1. Ta2MoO8 (Cmm2), on the lattice of V2MoO8: HSE12 computed smallest direct gap 3.541 eV
2. Al5 As3 In1 Sb3 (P3m1): revM11 computed smallest direct gap 5.179 eV
3. Tl3SbSe3 (R3m), on the lattice of Tl3AsSe3: HSE06 hybrid DFT computed smallest direct gap 1.044 eV
4. CsRbCa2As2 (P4mm): HSE06 hybrid DFT computed smallest direct gap 2.245 eV, hole mass (harmonic mean over directions) 0.989 m_e
5. Be1 C1 N2 (I4̄m2), at 5 GPa: GW (G0W0 from HSE06) computed smallest direct gap 6.829 eV
6. Cd1 S3 Zn2 (I4̄m2), +2.25% biaxial strain in the (001) plane: PBE0 computed smallest direct gap 3.397 eV
7. C1 Sc1 Se1 Y1 (P6̄m2): MS1 (remark: doubtful: the gap is so narrow that the bands may be crossed or inverted) computed smallest direct gap 0.783 eV
8. Cs2Sb2SeTe3 (P1): HSE06 hybrid DFT computed smallest direct gap 2.046 eV
9. Li4 Ra1 Sb2 (R3̄m), -0.5% biaxial strain in the (0001) plane: HSEsol computed smallest direct gap 1.464 eV, energy relative to the unstrained cell 0.305 meV/atom, mean in-plane stress, positive in tension -0.409 GPa
10. scheelite-type CaMoO₄, +3% biaxial strain in the (110) plane, other dimensions held: DD-RSH-CAM computed smallest direct gap 6.569 eV; vs lab value: unstrained CaMoO4 (I41/a): band gap = 3.87 eV (powder, optical band gap)
11. stannite Cu2ZnSiTe4 (I-42m): HSE06 hybrid DFT computed smallest direct gap 1.113 eV; vs lab value: band gap = 1.47 eV (tetragonal)
12. RuO4 (I-42m): MN12-SX computed smallest direct gap 4.244 eV
13. Au1 Cs2 I1 (R3̄m): r2SCAN+D3(BJ) computed smallest direct gap 3.432 eV
14. Ga1 Ge2 S4 Sc1 Se1 (Cm), on the lattice of ScGe2SbSeS4: HSE06 hybrid DFT computed smallest direct gap 1.409 eV
15. ScAlCO (P63mc): DD-RSH-CAM computed smallest direct gap 3.706 eV
16. F1 Na2 Nb1 O3 (I4mm): HSEsol computed smallest direct gap 4.066 eV
17. Cs1 Na1 P2 Zn2 (P4mm): B3PW91 computed smallest direct gap 1.647 eV
18. Hf1 O4 Sn1 (Cmmm), at 9 GPa: N12-SX computed smallest direct gap 4.694 eV
19. Al2 In1 O6 Sc1 (P3̄m1), at 8 GPa: DD-RSH-CAM computed smallest direct gap 6.597 eV
20. Cs1 H2 Rb1 Te2 (Pm): HSE06 hybrid DFT computed smallest direct gap 3.322 eV, hole mass (harmonic mean over directions) 0.793 m_e
21. CdMg4S4Se (R3m): r2SCAN+rVV10 computed smallest direct gap 2.170 eV
22. HgAl2Se2Te2 (C2): DD-r2SCANH computed smallest direct gap 2.187 eV
23. Mg1 O4 Zn3 (P4̄3m): HISS computed smallest direct gap 4.017 eV; vs lab value: Mg0.25Zn0.75O (alloy, wurtzite, P63mc): band gap = 3.8 eV (film, 300 K, optical absorption)
24. Al1 Lu1 O3 (P2₁/m), on the lattice of ScAlO3: Hartree-Fock computed smallest direct gap 15.14 eV